First-principles data

formula & symmetry & system & method & remark & result & observed \\
\hline
LiAlSe2 (lithium aluminum diselenide) & I-42d & - & rSCAN & - & calculated largest energy gap near the Fermi level 3.504 eV; calculated HOMO-LUMO gap 3.504 eV & LiAlSe2 (Pna21): band gap = 3.6 eV (powder, optical band gap) \\
lithium tin arsenide LiSnAs & R$\bar{3}$m & (10$\bar{1}$1) surface plane, 10.8 Å film & r²SCAN & - & electron affinity (EA) 3.18 eV & - \\
Ag-Cu-Al compound Ag$_{2}$Cu$_{3}$Al$_{8}$ & Cmmm & - & HSE06 & - & calculated energy gap 0.00 eV & - \\
zinc cadmium tantalum nitride ZnCd$_{3}$Ta$_{2}$N$_{6}$ & C2/m & - & PBEsol+U & doubtful: it includes the strain energy of another functional's geometry & enthalpy of mixing ΔH$_{mix}$ from the C2/m end members Cd$_{2}$TaN$_{3}$ and Zn$_{2}$TaN$_{3}$ 17.75 meV atom⁻¹ & - \\
Nb$_{4}$Ta$_{4}$AsP$_{7}$ & Cm & Zr$_{\mathrm{Ta}}$ (site 2 of 4), 1 in 8 & PET-OMat-S (machine-learned potential) & - & ΔE$_{sub}$ -0.57 eV & - \\
AlNb$_{2}$C MAX phase & - & Li$_{\mathrm{Al}}$, 1 in 8 & r²SCAN & - & a-axis length 3.107 Å; c-axis length 13.99 Å; average distance from the dopant site to its 12 nearest neighbors 3.002 Å; volume change per atom 0.465 % & - \\
titanium indium nitride Ti$_{2}$In$_{2}$N & R$\bar{3}$m & O$_{\mathrm{i}}^{0}$, 35-atom cell & r²SCAN & - & DOS near E$_{F}$ (about ±0.4 eV) 0.486 states/eV per atom & - \\
cesium potassium nickel fluoride Cs$_{2}$KNiF$_{6}$ & Fm$\bar{3}$m & (1 1 0) surface plane, 6.3 Å film & PBEsol & - & electron affinity (EA) 4.31 eV & - \\